[PW91] InGaAl2As3Sb in P21: average volume per atom = 26.7 Å³/atom
[TPSS] InGaAl2P4 in Amm2: average volume per atom = 22.0 Å³/atom
[PBE] marcasite FeS2 in Pnnm, +0.8% uniaxial strain along [001]: average volume per atom = 13.6 Å³/atom [observed: unstrained FeS2 (Pnnm): volume 13.61 Å³/atom (diffraction)]
[PBEsol] tetragonal Au2MnLa in P4/mmm, +2% biaxial strain in the (001) plane: average volume per atom = 20.4 Å³/atom
[r2SCAN] cubic PdSc in Pm-3m: average volume per atom = 17.9 Å³/atom [observed: volume 17.69 Å³/atom (diffraction)]
[r²SCAN+D3(BJ)] trigonal ordered In0.75Ga0.25Te0.5S0.5 in P3m1, -0.75% biaxial strain in the (0001) plane: average volume per atom = 29.4 Å³/atom
[rigid-ion Morse (force field)] tetragonal ordered CaTi0.5Zr0.5O3 in P4/mmm: average volume per atom = 12.7 Å³/atom
[Stillinger-Weber (force field)] Cd3SeTe2 in Imm2, at 4 GPa: average volume per atom = 29.4 Å³/atom
[PET-MAD-S 1.6 (machine-learned potential)] monoclinic ordered InP0.25As0.75 in Pc: average volume per atom = 27.7 Å³/atom
[LDA] tetragonal BeSO4 in I-4: average volume per atom = 11.2 Å³/atom [observed: volume 11.59 Å³/atom (diffraction)]
[Stillinger-Weber (force field)] trigonal ordered Cd0.5Zn0.5S0.5Se0.5 in P3m1, -1% biaxial strain in the (0001) plane: average volume per atom = 23.3 Å³/atom
[PBEsol] tetragonal ordered Sn0.1Si0.9 in I-4m2, +1% uniaxial strain along [001]: average volume per atom = 21.4 Å³/atom
[PBEsol] orthorhombic GaSc4Y3N8 in Pmmm: average volume per atom = 12.2 Å³/atom
[GFN1-xTB (tight binding)] tetragonal ordered Ga0.8Al0.2N in I-4: average volume per atom = 12.8 Å³/atom
[r2SCAN] trigonal Cd2PbSSe2 in P-3m1: average volume per atom = 24.0 Å³/atom
[EAM (force field)] Mg7Ti in P-6m2, -0.75% biaxial strain in the (0001) plane: average volume per atom = 21.5 Å³/atom